Computed values

Compound & Symmetry & Case & Theory & Remark & Result & lab value \\
\hline
MnZnF$_4$ & P4/mmm & - & GGA-PBE & - & formation energy -2.21 eV per atom & - \\
GaScO$_3$ & C2/m & - & MACE-MPA-0 (machine-learned potential) & - & volume 12.1 Å³ per atom & - \\
YSc₂BN₄ & I4/mmm & - & PET-OMAD-S (machine-learned potential) & without LO-TO splitting & highest zone-center phonon frequency 877 cm⁻¹ & - \\
Pd & Fm-3m & - & GGA-PBEsol & - & volume 14.6 Å³ per atom & volume = 14.71 Å³/atom (diffraction) \\
Al$_8$Cu$_3$Ir & C222 & -1.5% biaxial strain in the (010) plane & r²SCAN & - & longest distance from Ir to its first shell of neighbours 2.571 Å; strain normal to the (010) plane 1.145 % & - \\
ZrHf$_3$Se$_4$Te$_4$ & - & sheet, +3% biaxial strain in its plane & PET-OMat-S (machine-learned potential) & - & energy relative to the unstrained cell 15.45 meV/atom; mean in-plane stress, positive in tension 1.844 N/m & - \\
Hf$_3$S$_4$Se$_2$ & P3m1 & - & PBE+D3(BJ) & - & mean electron effective mass 0.54 electron masses & - \\
SnPbSSe & R3m & +2% biaxial strain in the (0001) plane, other dimensions held & GGA-PBEsol & - & mean distance to the nearest neighbour 2.962 Å; shortest distance from Pb to its first shell of neighbours 2.989 Å; longest distance from Pb to its first shell of neighbours 3.070 Å & - \\